DFT results

We ran DFT (PBEsol) on GaPS2Se2 (space group P1) and found that its enthalpy of formation is -0.3 eV per atom. We ran DFT (r2SCAN) on rock-salt zinc(II) oxide (space group Fm-3m) (-1% uniaxial strain along [111]) and found that its a is 4.262 angstrom, its D_calc is 6.984 g/cm³, its average nearest-neighbor distance is 2.131 angstrom, its minimum first-shell distance around O is 2.131 angstrom, its longest O–neighbour distance in the first coordination sphere is 2.131 angstrom and its avg. transverse strain εT is 0.291 %. Measurements on ZnO (rock-salt (NaCl), Fm-3m) find a = 4.28 Å (metastable, retained after pressure release, energy-dispersive X-ray diffraction). Measurements on unstrained ZnO (rock salt, Fm-3m) find a density of 6.91 g/cm³. When AuAg (space group Pmma) is calculated with hybrid DFT (HSE06), the average DOS within approximately ±0.4 eV of the Fermi level is 0.212 states/eV per atom. When BaHgSe2 (space group Amm2) is calculated with DFT (LDA), the computed Eg^dir is 1.357 eV. In the lab, BaHgSe2 (Pmc21) shows a band gap of 1.56 eV (optical diffuse reflectance spectroscopy). We ran hybrid DFT (HSE06) on Hf2Ru6B (space group Fm-3m) (remark: without LO-TO splitting) and found that its highest optical phonon frequency at Γ is 600 cm⁻¹. When CrIr3 (space group P2/m) is calculated with DFT (LDA) (remark: not the ground state), the average DOS within approximately ±0.4 eV of the Fermi level is 1.076 states/eV per atom and the largest local spin magnetic moment μ_spin is 0.850 μ_B. When KAlS2 (space group I-42d) is calculated with rev-vdW-DF2, the lowest Γ-point phonon frequency excluding acoustic modes (imaginary reported as negative) is 77.94 cm⁻¹. When PdCoO2 delafossite (+0.75% uniaxial strain along [1-100]) is calculated with DFT (PBEsol), the computed Eg is 0.0 eV. In experiments on unstrained PdCoO2 (R-3m), the band gap is 0 eV (a metal, no gap). When YAgCu (space group I4mm) is calculated with DFT (r2SCAN), the a is 3.575 angstrom, the unit-cell edge length c is 9.101 angstrom, the D_calc is 7.432 g/cm³ and the average nearest-neighbor distance is 2.876 angstrom. When BaRa3Pd2O6 (space group C2) is calculated with DFT (PBEsol), the average DOS within approximately ±0.4 eV of the Fermi level is 0.190 states/eV per atom and the maximum zone-centre vibrational frequency of the computational cell is 581.0 cm⁻¹. When Y2PtAl3 (space group R-3m) is calculated with hybrid DFT (HSE06), the average DOS within approximately ±0.2 eV of the Fermi level is 0.480 states/eV per atom. We ran PET-MAD-S 1.6 (machine-learned potential) on Al5N4Sb (space group R3m) (remark: without LO-TO splitting) and found that its highest optical phonon frequency at Γ is 824 cm⁻¹. When Ba2SrRuO6 (space group I4/m) is calculated with DFT (PBEsol) (remark: not the ground state), the computed Eg is 0.0 eV. When AgScSe2 (space group R-3m) is calculated with rMS-RPBEl, the V/N is 22 Å³ per atom. When Ti4AgZn (space group P4/mmm) is calculated with vdW-DF-cx, the average DOS within approximately ±0.4 eV of the Fermi level is 0.847 states/eV per atom. When Zr2Ir3In2 (space group R-3m) is calculated with hybrid DFT (HSE06), the stiffness matrix element C33 is 257.9 GPa, the stiffness matrix element C44 is 52.13 GPa, the isotropic Poisson ratio (VRH) is 0.331, the longitudinal sound velocity vl (polycrystalline) is 4.504 km/s, the transverse elastic wave velocity in the polycrystal is 2.265 km/s and the Debye temperature from elastic constants is 283.9 K. We ran DFT (PBEsol) on BaZnO2 (barium zincate) (space group Cmcm) and found that its lowest Γ-point phonon frequency excluding acoustic modes (imaginary reported as negative) is 75.34 cm⁻¹, its mean high-frequency relative permittivity is 4.582 and its directionally averaged long-wavelength refractive index is 2.141. We ran hybrid DFT (HSE06) on CuGaW2O6 (space group R3) (+1.6% biaxial strain in the (0001) plane) and found that its computed Eg is 0.0 eV. We ran DFT (PBEsol) on TaPd2 (space group Immm) (-1.5% biaxial strain in the (100) plane) and found that its V/N is 15 Å³ per atom. Experiment gives unstrained TaPd2 (Immm) a volume of 15.36 Å³/atom (diffraction). We ran vdW-DF3-opt1 on Zn2Sn2S3Se (space group Cm) and found that its computed Eg^dir is 1.349 eV. When Al3Rh3NiPd2Zn3 (space group Imm2) is calculated with hybrid DFT (HSE06) (remark: doubtful: the cell and its end members may not have kept one structure), the enthalpy of mixing ΔH_mix from the F-43m end members AlRhPdZn and AlRhNiZn is 2.882 meV per atom. We ran DFT (PBEsol) on GaB2NP2 (space group P3m1) (remark: doubtful) and found that its mean phonon thermal conductivity κph at a temperature of 300 K is 122.8 W/m-K, its c-axis lattice thermal conductivity at 300 K is 72.89 W/m-K and its Tr(κL)/3 at 300 K with zero isotopic mass variance is 133.3 W/m-K. When Ta5Si (space group R-3m) is calculated with DFT (r2SCAN) (remark: doubtful: the cells may differ in a second way, such as a distortion that only some of them made, so their differences needn't come from the stated change), the lowest Γ-point phonon frequency excluding acoustic modes (imaginary reported as negative) is -61.47 cm⁻¹. We ran hybrid DFT (HSE06) on Mg2Hg2SSe3 (space group P3m1) and found that its computed Eg^dir is 0.958 eV.